According to r2SCANh, aragonite-type strontium carbonate has a theoretical smallest direct band-gap energy Eg,dir of 6.17 eV.
At the optB88-vdW level, erbium phosphate (space group I41/amd, tetragonal) (remark: 4f levels left out) shows a theoretical smallest direct band-gap energy Eg,dir of 6.04 eV.
At the HSE06 with spin-orbit coupling level, ZnB12O14(OH)10 (space group P21/c, monoclinic) (structure relaxed with r2SCAN+rVV10) shows a theoretical smallest direct band-gap energy Eg,dir of 7.93 eV.
According to r2SCANh, monoclinic gallium(III) sulfide (space group Cc, monoclinic) has a theoretical smallest direct band-gap energy Eg,dir of 3.00 eV. As measured, Ga2S3 (Cc) has a band gap of 3.05 eV (monoclinic, single crystal, 300 K, thermoreflectance).
At the B3LYP level, Mn2Mo3O8 (space group P63mc) shows a theoretical smallest direct band-gap energy Eg,dir of 2.93 eV.
According to r2SCAN0, copper iron selenide (space group P-42m, tetragonal) has a theoretical smallest direct band-gap energy Eg,dir of 2.47 eV.
According to r2SCAN0, cubic BaZrO3 (space group Pm-3m) (on the r2SCAN structure) has a theoretical smallest direct band-gap energy Eg,dir of 6.11 eV. Experiment gives it a smallest direct gap of 5.3 eV (cubic perovskite, Gamma-Gamma).
At the r2SCAN+rVV10 level, rhenium heptoxide (space group P212121, orthorhombic) shows a theoretical smallest direct band-gap energy Eg,dir of 3.18 eV.
At the DD-r2SCANH with spin-orbit coupling level, AgIO3 (space group Pca21) (on the r2SCAN+rVV10 structure) shows a theoretical smallest direct band-gap energy Eg,dir of 4.62 eV. As measured, it has a band gap of 3.4 eV (approximate value).
According to r2SCAN0, Ag8GeS6 (space group Pna21) has a theoretical smallest direct band-gap energy Eg,dir of 2.45 eV. In the lab, it shows a band gap of 1.39 eV (single crystal, photocurrent quantum yield spectra).
At the r2SCANh level, alpha-strontium phosphate (space group R-3m, rhombohedral) shows a theoretical smallest direct band-gap energy Eg,dir of 7.56 eV.
At the G0W0@PBE level, calcite-type gallium borate (space group R-3c, rhombohedral) (with r2SCAN cell and atomic positions) shows a theoretical smallest direct band-gap energy Eg,dir of 6.83 eV.